Simulation summary

[LDA] Zr2CS MAX phase [P63/mmc], P substituting for C, 1 in 8: electronic density of states near the Fermi level (within about 0.4 eV) = 0.257 states/eV per atom
[PBEsol] monoclinic Al6P2Sb3As [Cm, no. 8] (remark: doubtful: it includes the strain energy of another functional's geometry): formation energy per atom = -0.3 eV/atom
[PBEsol] cubic MgGdNi4 [F-43m, no. 216]: lattice parameter a = 6.920 Å [observed: a = 7.037 Å (powder X-ray diffraction)]
[PBE] hexagonal YMn6Sn6 (Y166) [P6/mmm, no. 191]: lattice parameter a = 5.452 Å, unit cell dimension c = 8.990 Å, calculated density = 8.113 g/cm³, average nearest-neighbour interatomic distance = 2.769 Å, mean interatomic distance between tin and its 6 nearest neighbouring atoms = 2.773 Å [observed: a = 5.541, c = 9.023 Å (295 K, synchrotron powder diffraction)]
[PBE+D3(BJ)] hexagonal TlBi2 [P6/mmm, no. 191], neutral V_Bi defect, 36-atom host supercell, Bi-rich regime (remark: doubtful: it includes the strain energy of another functional's geometry): ΔEf = 0.8 eV
[HSE06@PBE] monoclinic Ge3Si5 [C2/c, no. 15], neutral Ge_Si defect (site 3 of 3), 32 atoms/cell: calculated largest gap near EF = 1.134 eV, calculated occupied-unoccupied gap = 1.134 eV
[PBE] orthorhombic ZnScGaO4 [Imma, no. 74]: hole eff. mass (directional harmonic avg.) = 1.337 m_e, arithmetic mean of the Voigt and Reuss shear moduli = 70.53 GPa, E_VRH = 183.6 GPa, highest Γ-point phonon frequency of the simulation cell = 633.5 cm⁻¹, enthalpy of mixing ΔH_mix from the Fd-3m end members ZnGa2O4 and ZnSc2O4 = 31.11 meV atom⁻¹, ν_VRH = 0.302
[PBEsol] tetragonal Li4Cu3AgS4 [I-42m, no. 121] (remark: doubtful: the gap is so narrow that the bands may be inverted): hole eff. mass (directional harmonic avg.) = 0.199 m_e